Simulation summary

Within r2SCAN+U, Mn13Ga4Ge2Sb2O28 [C2/m] (remark: the magnetic order is undecided) is found to have a net moment of 0.10 μB/atom.

Interstitial Fe in Al2GeO5 [Pnnm] was studied in DFT-r2SCAN, where its change of the cell's net moment with one Fe atom added equals 4 μB.

Within DFT-r2SCAN, a (310)-oriented surface of Sc3Ni2Al4 intermetallic [Cmcm] is found to have a surface energy of 1.60 J/m2.

A (100)-oriented surface of barium strontium titanium oxide Ba7SrTi8O24 [I4mm] was studied in DFT-r2SCAN, where its surface energy equals 1.20 J/m2.

Within HSE06+D3, SiSe15O32 [Cm] is found to have a calculated band gap of 4.39 eV.

CsCuMnF6 [C2/c] was studied in DFT-r2SCAN, where its volume equals 15.6 Å³/atom.

Within DFT-r2SCAN, a (11-20)-oriented surface of zinc hafnium oxide ZnHfO3 [R-3c] is found to have a semilocal ionisation energy of 7.44 eV and a semilocal electron affinity of 3.32 eV.

Molybdenum on the titanium site (MoTi) in PX-phase lead titanate was studied in r2SCAN, against HSE06's band edges, where its defect's donor level, below the conduction-band bottom equals 0.76 eV and its defect's deepest level, from the nearer band edge equals 1.24 eV.

Within DFT-r2SCAN, a (101)-oriented surface of calcium cerium oxide Ca2CeO4 [Pbam] is found to have a surface energy of 1.01 J/m2.

the gadolinium tantalum oxide GdTa3O9 [Pnma] was studied in DFT-HSE06, where its calculated least direct gap equals 4.32 eV.

A (001)-oriented surface of strontium rhodium germanide SrRh2Ge2 [I4/mmm] was studied in RPBE, where its adsorption energy of CO by RPBE equals -0.525 eV.

Within DFT-r2SCAN, a (10-10)-oriented surface of zinc indium gallium oxide Zn4InGaO7 [P63/mmc] is found to have an ionization energy of 5.58 eV.

Within r2SCAN+rVV10, Ag2HgSnTe2S2 (110) [P1] is found to have a surface energy of 0.42 J/m2.

Within r2SCAN+U, Ag2Zn2Mo3O12 [P1] is found to have a volume of 14.3 Å³/atom.

PrY17Ir6O36 [P1] was studied in r2SCANh, where its energy of formation equals -3.07 eV/atom.

A (11-1)-oriented surface of strontium rhodium antimonide Sr2Rh2Sb [C2/c] was studied in r2SCAN+rVV10, where its surface energy equals 0.96 J/m2.

Ca5SiO4(PO4)2 [P212121] was studied in DFT-r2SCAN, where its volume equals 13.1 Å³/atom.

Föppl-structure lithium peroxide was studied in DFT-r2SCAN, where its shear modulus equals 58 GPa and its Young's modulus equals 140 GPa.

Within DFT-r2SCAN, the (11-20) surface of Ta2Mo5 [R-3m] is found to have a surface energy of 3.04 J/m2.

Within r2SCAN+rVV10, a (010)-oriented surface of cesium zinc sulfide Cs2Zn3S4 [Ibam] is found to have a surface energy of 0.45 J/m2.

LaOS [Cmce] was studied in DFT-HSE06, where its calculated least direct gap equals 3.07 eV, its calculated band gap with spin-orbit coupling equals 2.49 eV, its density equals 5.33 g/cm³ and its energy above competing phases equals 3 meV/atom. In experiments on it, the optical gap is 2.56 eV (the onset of absorption within the sulphur pairs, at an unstated temperature, by diffuse reflectance, on a powder).

Within DFT-r2SCAN, ScNiAl intermetallic [P-62m] is found to have a density of 4.60 g/cm³, an energy above competing phases of 10 meV/atom, a cohesive energy of 4.73 eV/atom and a states at Fermi level of 0.78 per eV per atom.

the nickel silicide Ni3Si4 [Pnma] was studied in DFT-r2SCAN, where its net moment equals 0.00 μB/atom.

SrPbCl2F2 [P4mm] was studied in HSEsol, where its energy of formation equals -2.67 eV/atom.